orthorhombic SnTiN2 (space group No. 46) by GGA-PBE -> hole effective mass (harmonic mean over directions) 0.418 m0
rhombohedral NaSbTe2 (space group No. 166) by PW91 -> computed lowest direct bandgap 1.096 eV; vs measured: NaSbTe2 (alloy, Fm-3m): band gap 0.47 eV